When ordered In0.25Ga0.25Sc0.5N in R3m, rhombohedral ((0001) in-plane biaxial strain of +3%) is calculated with DFT-PBE, the electron band mass is 0.18 mₑ.
When AuLi3B4C4 in P2/m, monoclinic is calculated with DFT-PBE, the average distance from the Au site to its 6 nearest neighbors is 2.526 Å.
We ran DFT-PBEsol on InBNSb in R3m, rhombohedral (uniaxially strained by +1.5% along [11-20]) and found that its unit-cell parameter a is 3.616 Å, its unit-cell parameter c is 18.06 Å, its volumetric mass density is 6.302 g/cc, its average nearest-neighbour interatomic distance is 1.886 Å, its shortest N–X distance (X in the first shell) is 1.514 Å and its longest N bond length in the first coordination shell is 1.514 Å.
In experiments on unstrained PbCsF3 (Pm-3m), the density is 6 g/cm³. When cubic PbCsF3 ((001) in-plane biaxial strain of -0.75%) is calculated with DFT-PBE, the volumetric mass density is 5.668 g/cc, the average nearest-neighbour interatomic distance is 2.639 Å, the shortest Cs–X distance (X in the first shell) is 3.439 Å, the longest Cs bond length in the first coordination shell is 3.458 Å and the strain perpendicular to the (001) plane is 0.360 %.
When Ru5Si3 in Pbam, orthorhombic (+2.4% [001] uniaxial strain, lateral dimensions fixed) is calculated with DFT-PBE (remark: doubtful), the DOS near EF (about ±0.4 eV) is 0.722 states/eV per atom.
When CuTi in P-6m2, hexagonal (pressure: 5 GPa) is calculated with DFT-PBEsol, the change in cell volume is -3.720 %.
When cubic perovskite MgKF3 ((001) in-plane biaxial strain of +2%) is calculated with GW (G0W0 from LDA), the calculated electronic band gap is 11.43 eV.
When AlIn2PAs2 in Imm2, orthorhombic is calculated with rev-vdW-DF2 (remark: doubtful: the gap is so narrow that the bands may be inverted), the direction-averaged hole mass mh (harmonic mean) is 0.066 mₑ.
We ran DFT-r2SCAN on Cs2Sn2Cl3Br3 in P4mm (remark: doubtful: it includes the strain energy of another functional's geometry) and found that its formation energy from the elements is -1.54 eV/atom.
Measurements on MgF2 (P42/mnm) at ambient pressure find a volume of 10.88 Å³/atom (diffraction). We ran DFT-r2SCAN on rutile MgF2 in P42/mnm, tetragonal (pressure: 7.5 GPa) and found that its volume per atom is 10.1 Å^3/atom.
We ran DFT (LDA) on WTaS2Se2 in P3m1, trigonal (+1.5% biaxial strain parallel to (0001), zero out-of-plane strain) and found that its DOS near EF (about ±0.4 eV) is 0.348 states/eV per atom.
When Cu2CoSnS4 in Fmm2 (+2% biaxial strain in the (001) plane) is calculated with SCAN, the maximum local spin moment is 2.210 Bohr magnetons.
When hexagonal ReB2 in P63/mmc, hexagonal (uniaxially strained by -2% along [1-100]) is calculated with DFT-PBEsol, the min. optical phonon freq. at Γ (imag. as negative) is 152.1 1/cm.
Experimentally, unstrained IrSb3 (Im-3) has a volume of 24.73 Å³/atom (diffraction). When IrSb3 in Im-3, cubic (uniaxially strained by -2.4% along [111]) is calculated with DFT-r2SCAN, the volume per atom is 25.1 Å^3/atom.
In the lab, Ir (Fm-3m) shows a C44 of 256 GPa (fcc, 298 K), a Poisson's ratio of 0.26 (fcc, 298 K, annealed), a longitudinal speed of sound of 5380 m/s (fcc, 293 K), a transverse speed of sound of 3050 m/s (fcc) and a Debye temperature of 420 K (cubic). We ran r²SCAN+rVV10 on fcc Ir in Fm-3m and found that its elastic modulus C44 is 280.0 GPa, its Poisson's ratio (Hill) is 0.243, its longitudinal sound speed in the polycrystalline material is 5.624 km s⁻¹, its speed of sound (shear waves, polycrystal) is 3.279 km s⁻¹ and its Debye temperature derived from elastic moduli is 446.9 K.
When Hg3Os4Si3 in C2/m, monoclinic is calculated with PET-MAD-S 1.6 (machine-learned potential), the volume per atom is 17.2 Å^3/atom.
We ran HSEsol on MnMgTe2 in Pmn21, orthorhombic (remark: not the ground state) and found that its net magnetization is 1.25 μ_B/atom.
We ran DFT (LDA) on GeSe in P63/mmc, hexagonal and found that its density of states at the Fermi energy is 0.187 states/eV per atom, its Fermi-surface average of vF is 6.739 10⁵ m/s and its energy difference ΔE vs. the rock salt (B1) structure is 81.91 meV per atom.
When Sn6Si5C in P3m1, trigonal is calculated with PET-MAD-S 1.6 (machine-learned potential) (remark: without LO-TO splitting), the highest-frequency Γ mode without LO–TO splitting is 580 1/cm.
We ran DFT-PBE on YbBaPBr in R3m, rhombohedral and found that its unit-cell parameter a is 4.445 Å, its unit-cell parameter c is 22.55 Å, its volumetric mass density is 5.441 g/cc and its average nearest-neighbour interatomic distance is 3.038 Å.
We ran HSE06@PBE on a sheet of BiSbSe3 (remark: doubtful) and found that its electron affinity (EA) is 4.79 eV.
We ran PW91 on NiBe12 in I4/mmm, tetragonal (remark: doubtful) and found that its min. optical phonon freq. at Γ (imag. as negative) is 244.7 1/cm.
We ran DFT (LDA) on ordered Mg0.6Zn0.4O in R-3m, rhombohedral (pressure: 8 GPa) and found that its direction-averaged hole mass mh (harmonic mean) is 1.154 mₑ.
We ran HSE06@PBE on a sheet of ZrNCl (+1.2% biaxial strain in its plane) and found that its calculated minimum direct band gap is 3.025 eV.
We ran rVV10 on AuCuO2 in R-3m, rhombohedral and found that its DOS near EF (about ±0.2 eV) is 0.472 states/eV per atom and its Fermi-surface average of vF is 3.365 10⁵ m/s.
As measured, MgS (Fm-3m) has a static permittivity of 11 (rock salt). We ran DFT-PBE on B1 MgS and found that its εs is 16.0.
When Se5Te in C2, monoclinic is calculated with PBE+D3(BJ) (remark: doubtful: the gap is so narrow that the bands may be inverted), the electron band mass is 0.06 mₑ.
We ran GLLB-SC on AlBiO3 in R3m, rhombohedral (pressure: 7.5 GPa) and found that its electron band mass is 0.32 mₑ.
When GaIn2ScO6 in R3, rhombohedral is calculated with MACE-MPA-0+D3(BJ) (machine-learned potential), the volume per atom is 11.9 Å^3/atom.
We ran PET-OMAD-S (machine-learned potential) on wurtzite CdSe in P63mc, hexagonal (remark: without LO-TO splitting) and found that its highest-frequency Γ mode without LO–TO splitting is 184 1/cm.
When Sn4Ge3Si3 in Imm2 is calculated with PET-OMAD-S (machine-learned potential), the min. optical phonon freq. at Γ (imag. as negative) is 38.85 1/cm.
We ran DFT-PBE on WC-type WN ((0001) in-plane biaxial strain of +2%) and found that its min. optical phonon freq. at Γ (imag. as negative) is 424.1 1/cm.